Calculated properties

| crystal | space group | case | theory | remark | calculated VBM–CBM gap [eV] | lab value |
|---|---|---|---|---|---|---|
| θ-Al2O3 | C2/m | -4.5% biaxial strain in the (001) plane, other dimensions held | HSE06@PBE | - | 7.4 | unstrained Al2O3 (θ, C2/m): band gap = 7.4 eV |
| trigonal ordered Ga$_{0.5}$Al$_{0.5}$N | #156 | -0.5% biaxial strain in the (0001) plane | HSE06@PBE | - | 4.0 | - |
| hexagonal ordered In$_{0.5}$Ga$_{0.5}$N | #186 | at 8 GPa | HSE06@PBE | - | 1.5 | In0.5Ga0.5N (alloy, wurtzite, P63mc): band gap = 1.75 eV (film, 295 K, optical absorption) |
| BN | P63/mmc | started as NiAs type | HSE06@PBE | - | 2.6 | BN (hexagonal (α-BN), P63/mmc): band gap = 6.0 eV (approximate) |
| monoclinic Cd$_{2}$Pb$_{3}$Se$_{2}$Te$_{3}$ | #8 | - | B3LYP | - | 1.9 | - |
| trigonal TiTa$_{3}$Co$_{8}$ | #156 | - | rSCAN | - | 0.0 | - |
| tetragonal HfSn$_{2}$O$_{6}$ | #139 | - | PBEsol | - | 0.6 | - |
| rhombohedral NiPSe$_{3}$ | #146 | +1.5% biaxial strain in the (0001) plane, other dimensions held | rev-vdW-DF2 | - | 0.3 | unstrained NiPSe3 (C2/m): optical gap = 1.2 eV |
| tetragonal HfTeF$_{2}$ | #123 | -1% biaxial strain in the (001) plane | PBE | doubtful: so small a gap may close between the k-points | 0.1 | - |
| trigonal Pb$_{2}$ZnI$_{6}$ | #156 | - | r²SCAN | - | 1.8 | - |
| monoclinic ordered CdSe$_{0.25}$Te$_{0.75}$ | #8 | -1.2% biaxial strain in the (100) plane | HSE06@PBE | - | 1.1 | - |
| orthorhombic ScB$_{3}$P$_{4}$ | #38 | - | HSE06 | - | 0.0 | - |